MACE-MPA-0 (machine-learned potential) predicts that In3Te2S [P-3m1] has an elastic constant C44 of 20.03 GPa, a Poisson's ratio (Hill) of 0.284, a polycrystalline longitudinal sound velocity of 2.932 km/s, a S-wave velocity of the polycrystalline material of 1.610 km/s and a θD^el of 175.3 K.
PET-MAD-S 1.6 (machine-learned potential) gives ordered HgS₀.₅Se₀.₅ [#156] an elastic constant C44 of 11.81 GPa, a Poisson's ratio (Hill) of 0.371, a polycrystalline longitudinal sound velocity of 2.998 km/s, a S-wave velocity of the polycrystalline material of 1.357 km/s and a θD^el of 150.1 K.
Experimentally, GaSb (F-43m) has a Poisson's ratio of 0.248 (isotropic average of measured elastic constants), a longitudinal speed of sound of 4.26 km/s (298 K), a transverse speed of sound of 2.52 km/s and a Debye temperature of 266 K (referred to 0 K). Experimentally, GaSb (sphalerite, F-43m) has a Vickers hardness of 4.2 GPa. PET-MAD-S 1.6+D3(BJ) (machine-learned potential) predicts that wurtzite gallium(III) antimonide has an elastic constant C44 of 26.54 GPa, a Poisson's ratio (Hill) of 0.246, a Vickers hardness HV from an empirical formula of 4.757 GPa, a polycrystalline longitudinal sound velocity of 4.091 km/s, a S-wave velocity of the polycrystalline material of 2.373 km/s and a θD^el of 256.9 K.
Stillinger-Weber (force field) gives Cd₃ZnS₃Se [#156] an elastic constant C44 of 36.54 GPa, a Poisson's ratio (Hill) of 0.244, a polycrystalline longitudinal sound velocity of 4.888 km/s, a S-wave velocity of the polycrystalline material of 2.844 km/s and a θD^el of 324.3 K.
MACE-MPA-0 (machine-learned potential) gives SrAl₂SnO₆ [#123] (remark: doubtful: the cell is unstable against strain in DFT) an elastic constant C44 of 34.90 GPa.
PET-OMat-S (machine-learned potential) predicts that TaSiC₂ [#160] has an elastic constant C44 of 54.25 GPa, a Poisson's ratio (Hill) of 0.301, a polycrystalline longitudinal sound velocity of 6.312 km/s, a S-wave velocity of the polycrystalline material of 3.368 km/s and a θD^el of 483.9 K.
r2SCAN predicts that InAgO [#123] has an elastic constant C44 of 6.50 GPa.
PET-OMat-S (machine-learned potential) gives Fe₇CoMnNi₅ [#99] an elastic constant C44 of 119.6 GPa, a Poisson's ratio (Hill) of 0.260, a polycrystalline longitudinal sound velocity of 5.414 km/s, a S-wave velocity of the polycrystalline material of 3.084 km/s and a θD^el of 456.9 K.
EAM (force field) gives CoCu₂Al₂ [#160] an elastic constant C44 of 30.12 GPa, a Poisson's ratio (Hill) of 0.344, a polycrystalline longitudinal sound velocity of 4.616 km/s, a S-wave velocity of the polycrystalline material of 2.251 km/s and a θD^el of 315.3 K.
Stillinger-Weber (force field) predicts that CdZn₂Te₃ [#156] has an elastic constant C44 of 16.99 GPa, a Poisson's ratio (Hill) of 0.318, a polycrystalline longitudinal sound velocity of 3.665 km/s, a S-wave velocity of the polycrystalline material of 1.892 km/s and a θD^el of 202.7 K.
PET-OMat-S (machine-learned potential) gives WMo3N4 [P-6m2] an elastic constant C44 of 211.2 GPa.
SevenNet-0 (machine-learned potential) predicts that InGaAlSb₃ [#156] has an elastic constant C44 of 13.63 GPa, a Poisson's ratio (Hill) of 0.348, a Vickers hardness HV from an empirical formula of 2.114 GPa, a polycrystalline longitudinal sound velocity of 3.477 km/s, a S-wave velocity of the polycrystalline material of 1.681 km/s and a θD^el of 176.8 K.
PET-OMAD-S (machine-learned potential) predicts that CuCsClI [#123] has an elastic constant C44 of 3.34 GPa and a Poisson's ratio (Hill) of 0.326.
In experiments on AlN (P63mc), the C44 is 118 GPa (hexagonal, single crystal, 298 K), the Poisson's ratio is 0.25 (ceramic, 298 K), the microindentation hardness is 12 GPa (hexagonal), the longitudinal speed of sound is 10127 m/s (wurtzite), the transverse speed of sound is 6333 m/s (wurtzite) and the Debye temperature is 1150 K (wurtzite). PET-MAD-S 1.6 (machine-learned potential) predicts that wurtzite AlN [P63mc] has an elastic constant C44 of 117.8 GPa, a Poisson's ratio (Hill) of 0.231, a Vickers hardness HV from an empirical formula of 19.10 GPa, a polycrystalline longitudinal sound velocity of 10.51 km/s, a S-wave velocity of the polycrystalline material of 6.219 km/s and a θD^el of 939.5 K.
As measured, Ge (Fd-3m) has a longitudinal speed of sound of 5.41 km/s and a transverse speed of sound of 3.1 km/s (293 K). As measured, Ge (diamond, Fd-3m) has a Poisson's ratio of 0.27 (300 K). As measured, Ge (phase not stated) has a Debye temperature of 374 K (low temperature limit). PBEsol gives simple cubic germanium an elastic constant C44 of 12.25 GPa, a Poisson's ratio (Hill) of 0.353, a polycrystalline longitudinal sound velocity of 4.247 km/s, a S-wave velocity of the polycrystalline material of 2.023 km/s and a θD^el of 253.8 K.
SevenNet-0 (machine-learned potential) predicts that YSiGeTaO8 [I-4m2] has an elastic constant C44 of 49.72 GPa, a Poisson's ratio (Hill) of 0.334, a polycrystalline longitudinal sound velocity of 6.840 km/s, a S-wave velocity of the polycrystalline material of 3.419 km/s and a θD^el of 501.0 K.
GFN1-xTB (tight binding) predicts that In4P3As [I-42m] has an elastic constant C44 of 28.58 GPa, a Poisson's ratio (Hill) of 0.344, a Vickers hardness HV from an empirical formula of 3.332 GPa, a polycrystalline longitudinal sound velocity of 4.383 km/s, a S-wave velocity of the polycrystalline material of 2.136 km/s and a θD^el of 238.4 K.
MACE-MPA-0 (machine-learned potential) gives BeSeO4 [I-4] an elastic constant C44 of 34.58 GPa, a Poisson's ratio (Hill) of 0.165, a polycrystalline longitudinal sound velocity of 4.837 km/s, a S-wave velocity of the polycrystalline material of 3.065 km/s and a θD^el of 420.2 K.
MACE-MPA-0 (machine-learned potential) gives SmNiFeSn₂ [#119] an elastic constant C44 of 5.53 GPa, a Poisson's ratio (Hill) of 0.423, a polycrystalline longitudinal sound velocity of 3.402 km/s, a S-wave velocity of the polycrystalline material of 1.242 km/s and a θD^el of 153.2 K.
PET-OMat-S (machine-learned potential) predicts that RuCoNiSi₆ [#107] has an elastic constant C44 of 65.79 GPa, a Poisson's ratio (Hill) of 0.362, a polycrystalline longitudinal sound velocity of 6.366 km/s, a S-wave velocity of the polycrystalline material of 2.961 km/s and a θD^el of 413.9 K.
SevenNet-0 (machine-learned potential) predicts that SrVBi₂ [#139] has an elastic constant C44 of 12.60 GPa.
PET-OMat-S (machine-learned potential) predicts that TlBiTe2 [R-3m] has an elastic constant C44 of 18.55 GPa, a Poisson's ratio (Hill) of 0.283, a polycrystalline longitudinal sound velocity of 2.450 km/s, a S-wave velocity of the polycrystalline material of 1.348 km/s and a θD^el of 134.7 K.
PET-OMat-S+D3(BJ) (machine-learned potential) gives YScAlN₃ [#156] an elastic constant C44 of 123.7 GPa.
PBEsol gives CoHf2 [Fm-3m] an elastic constant C44 of 5.99 GPa and a Poisson's ratio (Hill) of 0.419.